Q: What does r2SCAN give for Cs2K2OAt2 (space group I4/mmm)?
A: The static permittivity is 7.

Q: What does r2SCAN give for SrHSI (space group P63mc) (remark: doubtful)?
A: The hole mass (harmonic mean over directions) is 1.787 m_e.

Task: estimate the r2SCAN result for CdCuVO4 (space group Cm).
Answer: density 6.019 g/cm³, mean distance to the nearest neighbour 1.888 Å, lattice constant a 11.45 Å, lattice constant b 2.948 Å, lattice constant c 5.319 Å and β of the conventional cell 116.7 °

Task: estimate the r2SCAN result for Fe6AlGaSi4 (space group I4/mmm) (-1.5% [001] uniaxial strain).
Answer: lowest optical phonon at the zone centre (negative if imaginary) 147.0 cm⁻¹

Q: What does LDA give for BiSbAlS4Br (space group Cm) (ε_biax = -2.4% in the (001) plane, all other strains zero)?
A: The energy relative to the unstrained cell is 11.41 meV/atom and the mean in-plane stress, positive in tension is -3.526 GPa.

Task: estimate the HSE06 result for CaMg2WO6 (space group R3).
Answer: hole mass (harmonic mean over directions) 2.794 m_e

Q: What does DD-r2SCANH+SOC give for AgNCO (space group R-3) (under an applied pressure of 4 GPa)?
A: The theoretical smallest direct gap is 5.404 eV.

Q: What does LDA (VWN) give for D03 triiron silicide (-0.8% [001] uniaxial strain)?
A: The net moment is 1.2 μB per atom.
In experiments on unstrained Fe3Si (D0_3, Fm-3m), the saturation moment per atom is 1.27 μB (6.5 K, bulk, prepared at 800 C).

Q: What does OFR2 give for HfAuAl (space group F-43m)?
A: The volume is 20 Å³ per atom.

Task: estimate the AM05 result for Cd2Zn4Se4STe (space group P1).
Answer: mean electron mass 0.09 electron masses

Task: estimate the HSE06+D3(BJ) result for diantimony tetroxide (space group C2/m).
Answer: energy of formation -0.8 eV per atom
As measured, Sb2O4 (phase not stated) has a formation enthalpy of -895 kJ/mol, or -1.55 eV/atom (298 K).

Task: estimate the r2SCAN result for YRu2SiP (space group I4mm) (remark: without LO-TO splitting).
Answer: top optical phonon 416 cm⁻¹

Task: estimate the PBEsol result for Ta3Pt4Cu (space group Pmmm).
Answer: energy of formation -0.5 eV per atom

Q: What does PBEsol give for Sr3Al2As3P (space group C2)?
A: The bulk modulus is 50 GPa.

Task: estimate the HSE06 result for Ti2GaN (space group R-3m) (under an applied pressure of 20 GPa).
Answer: volume 12 Å³ per atom

Q: What does PBEsol give for Ga4AsBi3 (space group R3m)?
A: The volume is 29 Å³ per atom.

Task: estimate the r2SCAN result for AlCdPt2In2 (space group P-4m2).
Answer: volume 21 Å³ per atom

Q: What does DSH give for PbCd3S4 (space group I-42m)?
A: The theoretical band gap is 2.7 eV.

Q: What does rVV10 give for CaReBr5Cl (space group P1) (remark: not the ground state)?
A: The energy of formation is -1.3 eV per atom.

Task: estimate the PBEsol result for Nb2MoCo (space group P4/mmm).
Answer: density of states within about 0.2 eV of the Fermi level 0.906 states/eV per atom, mean Fermi velocity 2.861 10⁵ m/s, spin polarisation near the Fermi level 10.37 %, shear modulus (Hill average) 67.28 GPa, Young's modulus (Hill average) 181.6 GPa and elastic constant C11 342.4 GPa

Task: estimate the rev-vdW-DF2 result for SiSSe (space group Cmmm) (under an applied pressure of 4 GPa) (remark: without LO-TO splitting).
Answer: top optical phonon 581 cm⁻¹

Task: estimate the PBEsol result for ordered Mg0.8Cd0.2O (space group C2/m).
Answer: mean electron mass 0.30 electron masses

Task: estimate the non-SCC DFTB (tight binding) result for 27R-silicon carbide (+1.5% [1-100] uniaxial strain).
Answer: lowest optical phonon at the zone centre (negative if imaginary) 100.5 cm⁻¹

Task: estimate the LDA result for PTeS2 (space group P1).
Answer: theoretical band gap 0.7 eV

Task: estimate the PET-OMat-S+D3(BJ) (machine-learned potential) result for AuS2I (space group C2221).
Answer: lowest optical phonon at the zone centre (negative if imaginary) 37.72 cm⁻¹

Q: What does optPBE-vdW give for Bi2Sb2SSeTe4 (space group Cm) (+2% [001] uniaxial strain)?
A: The energy relative to the unstrained cell is 1.909 meV/atom and the uniaxial stress, positive in tension is 0.946 GPa.

Task: estimate the r2SCAN+D3(BJ) result for Cd2Zn3S3Se2 (space group R3m).
Answer: mean electron mass 0.15 electron masses

Task: estimate the PBEsol result for HfTeCl2 (space group R3m).
Answer: static permittivity 25

Q: What does HSEsol+SOC give for AlPtCu4 (space group F-43m) (lattice parameters set to MgPtCu4 values)?
A: The theoretical band gap is 0.0 eV.

Q: What does HSE06 give for strontium hafnate (space group Cmcm) (biaxial ε_∥ = -1%, (001) plane)?
A: The theoretical smallest direct gap is 5.543 eV.
In experiments on SrHfO3 (Pnma), the band gap is 6.1 eV (film, spectroscopic ellipsometry).

Q: What does HSE06 give for cuprite copper(I) oxide (under an applied pressure of 4 GPa)?
A: The theoretical band gap is 2.1 eV.
When Cu2O (Pn-3m) at ambient pressure is measured, the band gap is 2.0 eV (0 K).

Q: What does HSE06 give for HgZn4Te5 (space group R3m) (+3% uniaxial strain along [1-100])?
A: The theoretical band gap is 1.2 eV.